Calculated properties

r2SCAN+D3(BJ) run on GaAlSTeSe (#1), P1 configuration, 43% heteroatomic pairs (remark: doubtful: it includes the strain energy of another functional's geometry) finished: energy difference ΔE with respect to the P1 arrangement having 71% dissimilar-atom pairs = 5.389 meV/atom
DFT (LDA) run on Si7C5Ge2 (#160), at a pressure of 4 GPa finished: D(E) averaged from about 0.4 eV below to about 0.4 eV above E_F = 0.189 states/eV per atom
DFT-PBEsol run on Mg3Al2SiO8 (Cm), +0.5% biaxial strain in the (010) plane finished: volume = 10.0 Å^3/atom
PET-OMat-S (machine-learned potential) run on MgGeP2 (#8) finished: energy relative to the I-42d ordering = 128.8 meV/atom
DFT (r2SCAN) run on wurtzite InP (P63mc), +1.5% shear strain between [0001] and [1-100] finished: direction-averaged hole mass m_h (harmonic mean) = 0.204 m_0, strain energy = 0.513 meV/atom, tangential stress = 0.426 GPa [measured: InP (P63mc): hole mass 0.81 m_e (nanostructure, along c, magneto-photoluminescence up to 29 T)]
DFT (r2SCAN) run on Hf-Ta-W compound Hf2TaW6 (#12) finished: ΔE_f = 0.05 eV/atom
DFT (r2SCAN) run on Mg2GeTe4 (#121) finished: bulk modulus B = 24 GPa
DFT (r2SCAN) run on PbAg2GeO4 (#23) finished: average electron effective mass = 0.72 m_0